Ba₂OS (R3̄m, #166), +1% (0001) biaxial strain / DFT-LDA / mean atomic volume 25.3 Å^3/atom
Sn2S3Se (Imm2), +1.2% uniaxial strain along [100] / HSE06@PBE / calculated electronic band gap 1.55 eV
Ge₂Sc₂Te₅ (P3̄m1, #164) / rev-vdW-DF2 / a 4.169 Å / lattice parameter c 17.06 Å / ρ 5.647 g/cm³ / mean NN distance 2.916 Å / shortest Te–X distance (X in the first shell) 2.843 Å / first-shell Te bond distance (max.) 3.065 Å
VCrO₃ (R3, #146) / PBE+rVV10L (remark: doubtful: it includes the strain energy of another functional's geometry) / ΔHf -2.17 eV atom⁻¹
WZrO₅ (I4mm, #107), P = 5 GPa / vdW-DF-cx / calculated electronic band gap 1.36 eV
AgNiPBr (R3m), at 4.5 GPa / DFT (PBE) / average DOS within approximately ±0.2 eV of the Fermi level 0.639 states/eV per atom / mean Fermi velocity ⟨vF⟩ 3.145 10⁵ m/s
anatase-type zirconium dioxide (I4₁/amd, #141), -1% (110) biaxial strain / DFT (PBEsol) / total (electronic + ionic) dielectric constant 15.5 [measured: unstrained ZrO2 (phase not stated): static permittivity = 25]
Pb2ZrTiO6 (P4mm), -2% biaxial strain in the (001) plane / PET-OMat-S (machine-learned potential) / E_strain 3.648 meV per atom / mean in-plane stress σ∥ (positive = tensile) -1.730 GPa
Ru3Ni (P-6m2), +3% biaxial strain in the (0001) plane / DFT (PBEsol) / average DOS within approximately ±0.2 eV of the Fermi level 0.995 states/eV per atom / mean Fermi velocity ⟨vF⟩ 4.014 10⁵ m/s / E_strain 41.63 meV per atom / mean in-plane stress σ∥ (positive = tensile) 16.26 GPa
Bi₂CoHf₆ (P6̄2m, #189), -3% (0001) biaxial strain / PET-OMAD-S (machine-learned potential) / mean atomic volume 20.3 Å^3/atom
NbCrO₂S₂ (Cmmm, #65) / DFT-LDA / average DOS within approximately ±0.2 eV of the Fermi level 0.424 states/eV per atom / spin polarization ratio near the Fermi energy 44.32 % / maximum site-projected spin moment 2.537 Bohr magnetons
NbCr₃RbO₉ (Pmn2₁, #31) / PBE+U / magnetic moment per atom 0.43 μB per atom
rubidium tetrafluoroferrate(III) (P4/mmm, #123) / r2SCAN meta-GGA / calculated electronic band gap 2.43 eV
BiV₃Sb (R3̄m, #166), +0.5% (0001) biaxial strain / r2SCAN meta-GGA / average DOS within approximately ±0.2 eV of the Fermi level 0.985 states/eV per atom / E_strain 0.645 meV per atom / mean in-plane stress σ∥ (positive = tensile) 1.065 GPa
NaZn2BO3F2 (R32), at 5 GPa / LAK / calculated min. direct gap 4.140 eV
fluorite-type silicon dioxide (Fm3̄m, #225) / PBE+D3 / mean atomic volume 7.9 Å^3/atom [measured: SiO2 (P3221): volume = 12.54 Å³/atom (diffraction)]
GeSiO₄ (C2, #5) / DFT (PBEsol) / conduction-band effective mass 0.57 m0
Al₂AsP (P4̄m2, #115), uniaxial strain ε = -1% along [110] / MACE-MPA-0 (machine-learned potential) / mean atomic volume 21.9 Å^3/atom
titania (P6₂22, #180) / HSE06 hybrid DFT / calculated electronic band gap 4.88 eV [measured: TiO2 (phase not stated): band gap = 3.2 eV (bulk)]
YSbTe₄ (P6̄m2, #187) / DFT (PBE) / average DOS within approximately ±0.2 eV of the Fermi level 0.534 states/eV per atom
Y₆AlC₂Pb (P4/mmm, #123) / WC / calculated electronic band gap 0.00 eV
Ag3Bi (Pm-3m) / optB88-vdW / bulk modulus B0 76 GPa
CoRuB₂ (P2₁/m, #11), at the lattice parameters of FeCoB₂ / DFT (PBEsol) / average DOS within approximately ±0.2 eV of the Fermi level 0.628 states/eV per atom
Al₅P₃As₂ (R3m, #160) / GFN1-xTB (tight binding) / frequency of the lowest Γ-point optical mode (negative values denote imaginary frequencies) 45.96 cm⁻¹
nickel monosilicide (Fm3̄m, #225) / PET-OMat-S (machine-learned potential) / mean atomic volume 13.3 Å^3/atom [measured: NiSi (Pnma): volume = 12.15 Å³/atom (diffraction)]
Cd₅Pd₅Sr₂ (P6̄m2, #187) / PET-OMat-S (machine-learned potential) / ΔHf -0.43 eV atom⁻¹
Ti3CN2 (Fmmm) / DFT-LDA / average DOS within approximately ±0.4 eV of the Fermi level 0.343 states/eV per atom
ZnCs₄Cl₆ (Im3̄m, #229) / DFT (PBE) / frequency of the lowest Γ-point optical mode (negative values denote imaginary frequencies) 32.52 cm⁻¹
tetragonal lanthanum oxyfluoride, uniaxial strain ε = -1.2% along [110] / DFT (PBEsol) / mean atomic volume 15.6 Å^3/atom [measured: unstrained LaOF (P4/nmm): volume = 16.32 Å³/atom (diffraction)]
matlockite-type BaFI (P4/nmm) / r2SCAN meta-GGA / conduction-band effective mass 0.48 m0
ReMoSe₄, 2D slab, +3% equibiaxial in-plane strain / DFT (PBEsol) / mean NN distance 2.507 Å / out-of-plane distance between the outermost atoms 3.461 Å / shortest Se–X distance (X in the first shell) 2.487 Å / first-shell Se bond distance (max.) 2.596 Å
AgBiO2 (C2/c) / DFT (PBE) / frequency of the lowest Γ-point optical mode (negative values denote imaginary frequencies) 25.96 cm⁻¹